Calculated properties

Q: What does DFT-r2SCAN give for Pm₂Bi₄O₉ (space group C2/m, no. 12) (remark: 4f levels left out)?
A: The computed bandgap energy is 3.2 eV.

Q: What does DFT-HSE06 give for Mn₂OSe (space group I4̄2d, no. 122)?
A: The computed bandgap energy is 2.4 eV.

Q: What does r²SCAN+U give for Mn₄Ta₂O₉ (space group P3̄c1, no. 165)?
A: The computed bandgap energy is 3.1 eV.
When it is measured, the band gap is 3.5 eV (powder, UV-vis diffuse reflectance).

Task: estimate the r²SCAN+U result for CoFeVO₄ (space group Imma, no. 74).
Answer: computed bandgap energy 1.0 eV

Q: What does DFT-r2SCAN give for KBa₂Al₂F₁₁ (space group I4/mmm, no. 139)?
A: The computed bandgap energy is 8.3 eV.

Task: estimate the GW (G₀W₀@r²SCAN) result for KSrCl₃ (space group R3̄, no. 148).
Answer: computed bandgap energy 8.7 eV

Task: estimate the DFT-HSE06 result for BeZn2P2 (space group P42/nmc).
Answer: computed bandgap energy 1.1 eV

Task: estimate the DFT-HSE06 result for strontium zinc oxysulfide (space group P6₃mc, no. 186).
Answer: computed bandgap energy 3.8 eV

Task: estimate the r²SCAN+rVV10 result for thorium monoarsenide (space group Fm3̄m, no. 225).
Answer: computed bandgap energy 0.0 eV

Q: What does r²SCAN+rVV10 give for RbAgBr₃ (space group Pm3̄m, no. 221)?
A: The computed bandgap energy is 0.0 eV.

Task: estimate the DFT-PBE result for AcB₆ (space group Pm3̄m, no. 221) (no spin).
Answer: computed bandgap energy 0.0 eV

Task: estimate the DFT-HSE06 result for Li₂Fe₃RuO₈ (space group Cc, no. 9).
Answer: computed bandgap energy 2.1 eV

Task: estimate the HSE06+D3 result for platinum(IV) oxide (space group I4₁/amd, no. 141).
Answer: computed bandgap energy 0.5 eV
Experimentally, PtO2 (P-3m1) has a band gap of 1.8 eV (nanostructure, quoted from Jin et al.).

Q: What does DFT-HSE06 give for LiBi₂SbO₆ (space group P2/c, no. 13)?
A: The computed bandgap energy is 4.2 eV.

Q: What does DFT-r2SCAN give for ScMnCo₂ (space group P4/mmm, no. 123)?
A: The computed bandgap energy is 0.0 eV.

Task: estimate the r²SCAN+U result for Mg₄MnO₅ (space group C2/m, no. 12).
Answer: computed bandgap energy 3.3 eV